Crystal; Symmetry; Case; lab value; Functional; Remark; Result
L11 CoPt; R-3m, #166; -; CoPt (P4/mmm): formation enthalpy = -25 kJ/mol (thermochemical compilation); GGA-PBEsol; -; formation energy -0.02 eV/atom
Mg14AlSb; P-6m2, #187; -; -; BLYP; -; calculated band gap 0.00 eV
Ga2AlP2N; P3m1, #156; -; -; GGA-PBE; -; "density 3.878 g/cm³; mean distance to the nearest neighbour 2.171 Å; lattice constant a 3.640 Å; lattice constant c 9.043 Å; mean distance from the N site to its 4 nearest neighbours 2.115 Å"
WS2; -; sheet, +2% uniaxial strain in its plane, at right angles to a shortest lattice vector; -; PW91; -; "energy relative to the unstrained cell 4.580 meV/atom; uniaxial stress, positive in tension 2.588 N/m"
LiZnSn2; P-3m1, #164; -; -; GGA-PBEsol; -; "density of states within about 0.2 eV of the Fermi level 0.353 states/eV per atom; mean Fermi velocity 8.825 10⁵ m/s"
Pb7S4Se3; R-3m; +1.5% uniaxial strain along [0001]; -; GGA-PBE; -; electron effective mass 0.15 m_e
CaCr4S8; R-3m, #166; NM calculation; -; GGA-PBEsol; doubtful; density of states within about 0.4 eV of the Fermi level 0.919 states/eV per atom
In6As3SbP2; P31m, #157; uniaxial strain ∥ [0001]: -2%; -; GGA-PBEsol; -; "energy relative to the unstrained cell 3.299 meV/atom; uniaxial stress, positive in tension -1.878 GPa"